1. NaLi3Be2S4 (Cm): r2SCAN meta-GGA E_form -1.3 eV/atom
2. AlIn3AsSb3 (Pmm2): HSE06 hybrid DFT (remark: without LO-TO splitting) highest Γ-point phonon frequency 318 cm⁻¹
3. SrMnF6 (R-3m): DFT (PBEsol) bulk modulus 62 GPa
4. 2H-TaSe2: HSE06+D3(BJ) mean atomic volume 21 Å3/atom [expt.: volume = 21.58 Å³/atom (diffraction)]